At the HSE level, ordered Hf<sub>0.25</sub>Ti<sub>0.75</sub>O<sub>2</sub> in Pmmm, #47 shows a calculated band-gap energy of 3.26 eV.
According to GGA-PBE, GaAl<sub>2</sub>As<sub>3</sub> in P3m1, #156 ((0001) biaxial strain, ε = -1.2%) has a calculated band-gap energy of 1.04 eV.
At the GGA-PBE level, In<sub>3</sub>GaP<sub>3</sub>As in Imm2, #44 (Imm2 ordering, 50% unlike pairs) shows a calculated band-gap energy of 0.30 eV.
According to GGA-PBE, ScAl<sub>3</sub>O<sub>6</sub> in R3, #146 has a calculated band-gap energy of 4.74 eV.
At the revPBE level, HfV<sub>3</sub>O<sub>8</sub> in Cm, #8 shows a calculated band-gap energy of 0.00 eV.
At the revTPSS level, Ru<sub>2</sub>Ni<sub>2</sub>CuAl<sub>5</sub> in P2/m, #10 (-1.2% uniaxial deformation along [001]) shows a calculated band-gap energy of 0.00 eV.
At the AM05 level, NbWCo4 in F-43m shows a calculated band-gap energy of 0.00 eV.
According to HSE06@PBE, SnPbZr<sub>2</sub>O<sub>6</sub> in P4/mmm, #123 has a calculated band-gap energy of 3.11 eV.
According to RPBE, PbTiO<sub>2</sub>Te in P4mm, #99 has a calculated band-gap energy of 0.29 eV.
According to GFN1-xTB (tight binding), ordered TiS<sub>1.25</sub>Se<sub>0.75</sub> in P3m1, #156 (P3m1 ordering, 15% unlike pairs) (remark: doubtful: it relaxed to a cell whose proportions differ from the given one's by over 8%) has a calculated band-gap energy of 0.00 eV.
At the HSE06@PBE level, Ca2InTaO6 in I4/m shows a calculated band-gap energy of 5.74 eV.
According to PBE0, WSSe in P-3m1, #164 (P-3m1 ordering, 0% unlike pairs) has a calculated band-gap energy of 2.04 eV. In the lab, WSSe (P3m1) shows an optical gap of 1.84 eV (film, 1 layer, photoluminescence band centre).
According to PBEsol+SOC, TiSn<sub>3</sub>S<sub>8</sub> in R-3m, #166 (+2% uniaxial deformation along [1-100]) has a calculated band-gap energy of 0.48 eV.
According to GW (G0W0 from PBE), zincblende zinc oxide has a calculated band-gap energy of 1.72 eV. Measurements on it find a band gap of 3.27 eV (zinc blende).
At the DFT-LDA level, LiBS2 in P3m1 (+1% uniaxial strain along [0001]) shows a calculated band-gap energy of 0.69 eV.
According to optB86b-vdW, SnPtS<sub>2</sub>Te<sub>2</sub> in P2/m, #10 ((001) biaxial strain, ε = +0.75%) has a calculated band-gap energy of 0.00 eV.
At the B3LYP level, WMoS<sub>2</sub>Se<sub>2</sub> in P-6m2, #187 (-1% uniaxial deformation along [1-100]) shows a calculated band-gap energy of 1.47 eV. When WMoS2Se2 (alloy, P63/mmc) is measured, the optical gap is 1.74 eV (nanostructure, UV-Vis absorbance).
At the r²SCAN level, RuNiGa<sub>2</sub> in P4/mmm, #123 (under 6 GPa) shows a calculated band-gap energy of 0.00 eV.
At the HSE06@PBE level, LiAgTa<sub>2</sub>O<sub>6</sub> in R3, #146 ((0001) biaxial strain, ε = -1%) shows a calculated band-gap energy of 4.13 eV.
According to GGA-PBE, TaNbV3Mn in R3m (-2% biaxial strain in the (0001) plane) has a calculated band-gap energy of 0.00 eV.
According to GGA-PBE, L12 AuCu3 in Pm-3m has a calculated band-gap energy of 0.00 eV. Measurements on it find a band gap of 0 eV (a metal, no gap).
According to HSE06@PBE, Ga<sub>5</sub>AlP<sub>6</sub> in C222, #21 ((001) biaxial strain, ε<sub>∥</sub> = +2.4%, ε<sub>⊥</sub> = 0) has a calculated band-gap energy of 2.13 eV.
According to GGA-PBE, MoAl2 in I41/amd has a calculated band-gap energy of 0.00 eV. As measured, MoAl2 (phase not stated) has a band gap of 0 eV (metallic, no gap).
At the LAK level, TiGeO4 in Cmmm shows a calculated band-gap energy of 1.83 eV.
At the PW91 level, MnFePd<sub>6</sub> in P4/mmm, #123 shows a calculated band-gap energy of 0.00 eV.
At the optB88-vdW level, CoNi<sub>2</sub>Mn in P2/m, #10 shows a calculated band-gap energy of 0.00 eV.
At the HSE06@PBE level, CsRbSr2I6 in P4/mmm (at 2 GPa) shows a calculated band-gap energy of 4.49 eV.
At the DFT-LDA level, YMnAl in P4/nmm (on the lattice of YMnSi) shows a calculated band-gap energy of 0.00 eV.
According to GGA-PBEsol, WSiC<sub>2</sub> in R3m, #160 has a calculated band-gap energy of 0.00 eV.
At the HSE06@PBE level, SnGeSi14 in P-42m (+1.5% uniaxial strain along [001]) shows a calculated band-gap energy of 0.82 eV.
At the HSE06@PBE level, ordered Ge<sub>0.25</sub>Si<sub>0.75</sub>O<sub>2</sub> in C2, #5 ((100) biaxial strain, ε = +1%) shows a calculated band-gap energy of 6.92 eV.
According to DFT-LDA, InB<sub>5</sub>N<sub>6</sub> in R32, #155 has a calculated band-gap energy of 3.09 eV.